Formula, Space group, System, Method, Remark, Result, measured
InAl2PBi2, "P3m1, No. 156", -, r2SCAN meta-GGA, -, theoretical energy gap 0.00 eV, -
CaYS2, "P4/mmm, No. 123", -, WC, -, volume 21.1 Å³/atom, -
MgBi2F8, "C2/m, No. 12", -, GGA-PBEsol, without LO-TO splitting, top zone-centre optical mode 521 cm^-1, -
HfCuZn6, P4/mmm, -, TASK, -, electronic DOS in a window of about ±0.2 eV centered on the Fermi energy 0.253 states/eV per atom, -
WCrSi2C4, P3m1, on the lattice of WMoSi2C4, GGA-PBEsol, -, electronic DOS in a window of about ±0.2 eV centered on the Fermi energy 0.433 states/eV per atom; electron spin polarization in an energy window around EF 8.24 %; maximum local spin moment 1.108 μB, -
Fe2Ga2Ge, "P-3m1, No. 164", -, r2SCAN meta-GGA, not the ground state, "calculated density 7.235 g/cm3; average nearest-neighbor distance ⟨dNN⟩ 2.449 angstrom; length of lattice vector a 4.149 angstrom; c-axis lattice parameter 4.985 angstrom; ⟨dNN⟩ (Fe site, 11-fold coordination) 2.592 angstrom", -
LaAgSb, P-6m2, -, PET-MAD-S 1.6 (machine-learned potential), -, incompressibility 73 GPa, -
V4CrFe, P4/mmm, -, DFT-LDA, -, theoretical energy gap 0.00 eV, -
Mg2CdO3, "C2/c, No. 15", at the lattice parameters of Mg2ZnO3, optB86b-vdW, -, theoretical energy gap 2.17 eV, -
Hf2PdCu3, P4mm, -, r2SCAN+D3(BJ)+SOC, -, electronic DOS in a window of about ±0.2 eV centered on the Fermi energy 0.398 states/eV per atom, -
MgBe5S2Te4, "P3m1, No. 156", +3% [0001] uniaxial strain, HSE06 hybrid DFT, -, min. optical phonon freq. at Γ (imag. as negative) 34.89 cm^-1, -
In2YSi2, "I4/mmm, No. 139", -, LDA (VWN), -, electronic DOS in a window of about ±0.2 eV centered on the Fermi energy 0.556 states/eV per atom, -
PdPtGe2, "Pmn21, No. 31", -, HSE06 hybrid DFT, -, volume 16.1 Å³/atom, -
CuF3, "C2/m, No. 12", under biaxial strain of -1.6% in the (001) plane, rVV10, -, theoretical energy gap 0.77 eV, -
Sc3OsRuAu, "I4/mmm, No. 139", -, HSE06 hybrid DFT, -, heat of formation -0.76 eV per atom, -
CaMgTe2, R-3m, -, DFT-LDA, without LO-TO splitting, top zone-centre optical mode 252 cm^-1, -
2H-WSe2, -, -, DFT-LDA, -, heat of formation -0.60 eV per atom, formation enthalpy -185.3 kJ/mol (298 K)
Sr2PbO4, "Pbam, No. 55", -, GW (G₀W₀@PBEsol), -, theoretical minimum direct band gap 2.589 eV, "band gap 1.75 eV (orthorhombic Pbam, powder, 300 K, UV-Vis diffuse reflectance)"
PdGeTe4, P2/m, -, vdW-DF-cx, -, electronic DOS in a window of about ±0.2 eV centered on the Fermi energy 0.590 states/eV per atom, -
ScTaN2O, "Fmm2, No. 42", -, HSE06 hybrid DFT, -, volume 12.7 Å³/atom, -
CoNi3Ga4Ge4, "I-42m, No. 121", -3.6% [110] uniaxial strain, r2SCAN meta-GGA, -, volume 14.1 Å³/atom, -
Ag4Zn2Ga, "Cmmm, No. 65", -, r2SCAN meta-GGA, -, volume 17.0 Å³/atom, -
fergusonite LuNbO4, C2/c, -, SevenNet-0 (machine-learned potential), -, heat of formation -3.16 eV per atom, -
NaCuHgHfSSe3, P1, -, PBEsol0, -, theoretical energy gap 2.18 eV, -
HgZn2SSe2, P3m1, -, HSE06 hybrid DFT, -, average electron effective mass 0.11 m₀, -
MnO2, Pnnm, -, PBEsol+DMFT, -, largest lasting magnetic moment of any d shell in the paramagnetic regime 2.883 μB; maximum instantaneous local moment of a d shell 3.091 μB, -
Nb3CoMo4, "P4/mmm, No. 123", -, MACE-MPA-0 (machine-learned potential), -, min. optical phonon freq. at Γ (imag. as negative) 50.59 cm^-1, -
Y2Se3, "Fddd, No. 70", -, SOGGA11, -, volume 30.1 Å³/atom, -
CsVSSe2, "P-1, No. 2", -, N12, -, electronic DOS in a window of about ±0.4 eV centered on the Fermi energy 0.359 states/eV per atom; electron spin polarization in an energy window around EF -9.55 %; maximum local spin moment 0.354 μB, -
Cd4ZnSe2Te3, Imm2, -, Stillinger-Weber (force field), without LO-TO splitting, top zone-centre optical mode 265 cm^-1, -
HgPbSn2S3Se, "Pm, No. 6", -, r2SCAN meta-GGA, without LO-TO splitting, top zone-centre optical mode 252 cm^-1, -
B7PSb6, "I-4m2, No. 119", -, M06-2X, -, theoretical minimum direct band gap 2.749 eV, -